{"formula": "trigonal Mg4CdCoO6", "sg": "P-3m1, no. 164", "xc": "GGA-PBEsol", "calculated density [g cm⁻³]": 5.107, "average nearest-neighbor distance [Å]": 2.122, "lattice parameter a [Å]": 3.020, "lattice parameter c [Å]": 15.00, "average distance from the Co site to its 6 nearest neighbors [Å]": 2.131}
{"formula": "tetragonal Ta3WSi4C8", "sg": "I-4m2, no. 119", "xc": "GGA-PBEsol", "calculated density [g cm⁻³]": 8.007, "average nearest-neighbor distance [Å]": 1.956, "lattice parameter a [Å]": 6.389, "lattice parameter c [Å]": 9.501, "average distance from the W site to its 4 nearest neighbors [Å]": 2.022}
{"formula": "Mg2ZrTiO6", "sg": "P4/mmm", "xc": "GGA-PBE", "calculated density [g cm⁻³]": 3.748, "average nearest-neighbor distance [Å]": 2.120, "lattice parameter a [Å]": 5.603, "lattice parameter c [Å]": 4.004, "average distance from the Mg site to its 12 nearest neighbors [Å]": 2.812}
{"formula": "rhombohedral MoFe", "sg": "R-3m, no. 166", "xc": "GGA-PBE", "remark": "not the ground state", "calculated density [g cm⁻³]": 9.235, "average nearest-neighbor distance [Å]": 2.662, "lattice parameter a [Å]": 2.703, "lattice parameter c [Å]": 12.94, "average distance from the Fe site to its 12 nearest neighbors [Å]": 2.683, "observed": "MoFe (P42/mnm): density 9 g/cm³"}
{"formula": "trigonal La2YLuO6", "sg": "P3m1, no. 156", "case": "P3m1 order with 10% unlike pairs", "xc": "GGA-PBE", "calculated density [g cm⁻³]": 7.092, "average nearest-neighbor distance [Å]": 2.322, "lattice parameter a [Å]": 3.788, "lattice parameter c [Å]": 24.02}
{"formula": "monoclinic In2Au2O3Se3", "sg": "C2, no. 5", "xc": "GGA-PBEsol", "calculated density [g cm⁻³]": 8.171, "average nearest-neighbor distance [Å]": 2.185, "lattice parameter a [Å]": 13.49, "lattice constant b [Å]": 4.026, "lattice parameter c [Å]": 8.636, "angle between the a and c axes of the conventional cell [°]": 128.1}
{"formula": "monoclinic Li4GeCO6", "sg": "C2, no. 5", "xc": "r²SCAN", "calculated density [g cm⁻³]": 2.954, "average nearest-neighbor distance [Å]": 1.638, "lattice parameter a [Å]": 9.374, "lattice constant b [Å]": 5.314, "lattice parameter c [Å]": 5.656, "angle between the a and c axes of the conventional cell [°]": 123.7}
{"formula": "cubic cesium tin bromide", "xc": "GGA-PBEsol", "calculated density [g cm⁻³]": 4.219, "average nearest-neighbor distance [Å]": 3.131, "lattice parameter a [Å]": 5.783, "average distance from the Sn site to its 6 nearest neighbors [Å]": 2.891, "observed": "a = 5.803 Å (cubic perovskite, 300 K, powder XRD)"}
{"formula": "rhombohedral NiSnS3", "sg": "R3m, no. 160", "xc": "rev-vdW-DF2", "calculated density [g cm⁻³]": 4.917, "average nearest-neighbor distance [Å]": 2.429, "lattice parameter a [Å]": 3.573, "lattice parameter c [Å]": 25.07, "average distance from the Ni site to its 6 nearest neighbors [Å]": 2.346}
{"formula": "W4S5Se3", "sg": "Pm", "case": "Pm order with 35% unlike pairs", "xc": "PBE+D3(BJ)", "calculated density [g cm⁻³]": 8.556, "average nearest-neighbor distance [Å]": 2.439, "lattice parameter a [Å]": 5.539, "lattice constant b [Å]": 3.199, "lattice parameter c [Å]": 12.40, "angle between the a and c axes of the conventional cell [°]": 90.01}
{"formula": "Nb2Re2S3Se5", "sg": "P3m1", "xc": "PBE+D3(BJ)", "calculated density [g cm⁻³]": 7.508, "average nearest-neighbor distance [Å]": 2.487, "lattice parameter a [Å]": 3.317, "lattice parameter c [Å]": 24.36, "average distance from the Re site to its 6 nearest neighbors [Å]": 2.467}
{"formula": "monoclinic ScY2GaN4", "sg": "Cm, no. 8", "case": "at 7.5 GPa", "xc": "GGA-PBEsol", "calculated density [g cm⁻³]": 5.194, "average nearest-neighbor distance [Å]": 2.036, "average distance from the Y site to its 4 nearest neighbors [Å]": 2.228}
{"formula": "LiAgMn2O4", "sg": "P2/m", "case": "no spin", "xc": "GGA-PBE", "calculated density [g cm⁻³]": 5.497, "average nearest-neighbor distance [Å]": 1.937}
{"formula": "tetragonal VO2 (vanadium dioxide)", "sg": "I41/amd, no. 141", "xc": "GGA-PBEsol", "calculated density [g cm⁻³]": 4.324, "average nearest-neighbor distance [Å]": 1.903, "lattice parameter a [Å]": 3.736, "lattice parameter c [Å]": 9.130, "average distance from the V site to its 6 nearest neighbors [Å]": 1.908, "observed": "VO2 (P21/c): density 4.68 g/cm³"}
{"formula": "hexagonal Ta2VN3", "sg": "P-6m2, no. 187", "xc": "GGA-PBE", "calculated density [g cm⁻³]": 12.27, "average nearest-neighbor distance [Å]": 2.172, "lattice parameter a [Å]": 2.901, "lattice parameter c [Å]": 8.446, "average distance from the Ta site to its 6 nearest neighbors [Å]": 2.218}
{"formula": "rhombohedral Li2Cd2NAs", "sg": "R3m, no. 160", "xc": "GGA-PBEsol", "calculated density [g cm⁻³]": 5.579, "average nearest-neighbor distance [Å]": 2.336, "lattice parameter a [Å]": 4.134, "lattice parameter c [Å]": 19.77, "average distance from the As site to its 8 nearest neighbors [Å]": 2.640}
{"formula": "monoclinic Ag3Ga3Se5Te", "sg": "Cm, no. 8", "xc": "PBE+D3(BJ)", "calculated density [g cm⁻³]": 5.973, "average nearest-neighbor distance [Å]": 2.465, "lattice parameter a [Å]": 15.09, "lattice constant b [Å]": 4.061, "lattice parameter c [Å]": 10.11, "angle between the a and c axes of the conventional cell [°]": 108.8}
{"formula": "HfTeSe", "sg": "P3m1", "xc": "PBE+D3(BJ)", "calculated density [g cm⁻³]": 8.048, "average nearest-neighbor distance [Å]": 2.735, "lattice parameter a [Å]": 3.795, "lattice parameter c [Å]": 6.371, "average distance from the Hf site to its 6 nearest neighbors [Å]": 2.771}
{"formula": "trigonal Ga4Te2SeS", "sg": "P3m1, no. 156", "xc": "PBE+D3(BJ)", "remark": "doubtful", "calculated density [g cm⁻³]": 5.063}
{"formula": "alpha-zirconium", "xc": "r²SCAN", "calculated density [g cm⁻³]": 6.441, "average nearest-neighbor distance [Å]": 3.187, "lattice parameter a [Å]": 3.246, "lattice parameter c [Å]": 5.156, "minimum Zr–neighbor distance d_min [Å]": 3.187, "observed": "density 6.49 g/cm³ (hcp, 298 K), a = 3.232, c = 5.147 Å"}
{"formula": "Ge3Sc2Se3Te3", "sg": "C2/m", "xc": "GGA-PBE", "calculated density [g cm⁻³]": 5.334, "average nearest-neighbor distance [Å]": 2.787, "lattice parameter a [Å]": 12.77, "lattice constant b [Å]": 5.787, "lattice parameter c [Å]": 8.143, "angle between the a and c axes of the conventional cell [°]": 106.4}
{"formula": "rhombohedral CuAlSSe", "sg": "R3m, no. 160", "xc": "DFT-LDA", "calculated density [g cm⁻³]": 4.361, "average nearest-neighbor distance [Å]": 2.250, "lattice parameter a [Å]": 3.800, "lattice parameter c [Å]": 18.41, "average distance from the Cu site to its 4 nearest neighbors [Å]": 2.300}
{"formula": "rhombohedral InSb3Se2Te4", "sg": "R3m, no. 160", "xc": "PBE+D3(BJ)", "calculated density [g cm⁻³]": 6.529, "average nearest-neighbor distance [Å]": 2.934, "lattice parameter a [Å]": 4.191, "lattice parameter c [Å]": 57.62, "average distance from the In site to its 3 nearest neighbors [Å]": 2.740}
{"formula": "orthorhombic YInAl2N4", "sg": "Pmmm, no. 47", "xc": "GGA-PBEsol", "calculated density [g cm⁻³]": 5.772, "average nearest-neighbor distance [Å]": 2.220, "lattice parameter a [Å]": 3.180, "lattice constant b [Å]": 4.528, "lattice parameter c [Å]": 6.268, "average distance from the In site to its 6 nearest neighbors [Å]": 2.222}